Q: What does HSE06 give for hexagonal NbScN₂ (No. 194)?
A: The theoretical minimum direct band gap is 0.42 eV.

Q: What does r2SCAN give for orthorhombic SnAlCuS₄ (No. 74)?
A: The net magnetization is 0.00 μ_B/atom.

Q: What does r2SCAN give for AgAl3As2Te2 (P-4m2)?
A: The shear modulus of elasticity is 26 GPa and the Young modulus is 67 GPa.

Task: estimate the HSE06 result for hexagonal Mg₃Ca₄H₁₄ (No. 189).
Answer: theoretical band gap E_g 4.21 eV

Q: What does r2SCAN+U give for rhombohedral WMn₃O₆ (No. 148) (remark: the magnetic order is undecided)?
A: The max. atomic moment is 4.14 Bohr magnetons, the μ_0M_s is 0.49 T and the energy gain of the FM state over the most stable alternative spin configuration is -13 meV per magnetic atom.
When WMn3O6 (Ni3TeO6-type, R3) is measured, the ordered moment is 4.4 μB (for Mn, 5 K, neutron powder diffraction).

Q: What does HSE06 give for monoclinic IrSb₂ (No. 14)?
A: The theoretical minimum direct band gap is 1.07 eV.

Q: What does r2SCAN give for monoclinic AlNbO4 (C2/m)?
A: The net magnetization is 0.00 μ_B/atom.

Q: What does r2SCAN give for tetragonal SnMgAg₂S₄ (No. 111)?
A: The volumetric mass density is 4.24 g/cc, the formation energy with respect to competing phases is 22 meV per atom and the cohesive energy (E_coh) is 3.47 eV per atom.

Q: What does derived from the RPA on formation and cohesion (on r2SCAN's orbitals) give for ilmenite-type zinc metagermanate?
A: The E_form(RPA) normalised by the number of O atoms is -3.07 eV.

Q: What does r2SCAN+rVV10 give for orthorhombic silver(I) selenate (No. 70)?
A: The E_f is -0.57 eV per atom.
Experiment gives it a formation enthalpy of -420.5 kJ/mol, or -0.6226 eV/atom (298 K).

Task: estimate the HSE06 result for orthorhombic NiGeO₂ (No. 62).
Answer: theoretical band gap E_g 3.15 eV

Q: What does r2SCAN give for tetragonal GaCo₄Sr₂Si₃ (No. 99)?
A: The volumetric mass density is 5.57 g/cc, the formation energy with respect to competing phases is 50 meV per atom, the cohesive energy (E_coh) is 4.32 eV per atom and the total density of states (TDOS) at E_F is 0.37 per eV per atom.

Q: What does HSE06 give for Zn2SnS4 (I-42m)?
A: The theoretical minimum direct band gap is 2.82 eV.

Q: What does HSE06 give for tetragonal Ti₃CaSr₂O₉ (No. 123)?
A: The theoretical minimum direct band gap is 3.78 eV.

Q: What does r2SCAN+U give for orthorhombic Fe₃MgO₅ (No. 63)?
A: The energy gain of the lowest magnetic state found (collinear or noncollinear) over the trial's own order is 0.0 meV per magnetic atom, the non-collinear energy gain ΔE at fixed cell and atomic positions is 0.0 meV per magnetic atom, the noncollinear stabilization energy relative to the most stable collinear configuration is 0.0 meV per magnetic atom, the energy gain of noncoplanar order over the lowest coplanar or collinear state is 0.0 meV per magnetic atom, the ΔE = E(FM) − E(lowest order, noncollinear included) is 94 meV per magnetic atom and the net magnetization after relaxing the spin orientations is 0.00 T.

Task: estimate the RPBE against the same mixture relaxed again result for orthorhombic tungsten hemicarbide (No. 60) (compare: mixture).
Answer: RPBE reaction energy for formation from the competing phases 68 meV per atom

Task: estimate the r2SCAN result for gamma-MoC (P-6m2).
Answer: K_0 364 GPa

Task: estimate the r2SCAN result for the L10-ordered GaMn(201) surface.
Answer: WF 4.33 eV

Q: What does G₀W₀@r2SCAN give for rhombohedral magnesium hafnate (No. 161)?
A: The theoretical minimum direct gap minus fundamental gap from G0W0, excluding exciton binding is 0.02 eV.

Q: What does derived from the RPA on the volume (on r2SCAN's orbitals) give for tetragonal In₂AgAsSe₂ (No. 119)?
A: The ρ_RPA is 5.66 g/cc.

Task: estimate the HSE06 result for CuMnGaSe3 (Cm).
Answer: theoretical minimum direct band gap 1.48 eV

Q: What does r2SCAN give for YCu4Al (Cmmm)?
A: The K_0 is 118 GPa.

Task: estimate the r2SCAN result for the (11-23) surface of Ir2Pb3 (R-3c).
Answer: WF 4.01 eV

Task: estimate the PBEsol+DMFT at 600 K with a fixed double counting result for hexagonal Fe₃Zr₂Ge (No. 194).
Answer: spectral weight on magnetic ions normalised to the total at the poorer edge of the DMFT energy gap, assigned 0 if there is no gap or a broad band sets it 0.00 % and mean long-time local moment on iron in dynamical mean-field theory 1.15 Bohr magnetons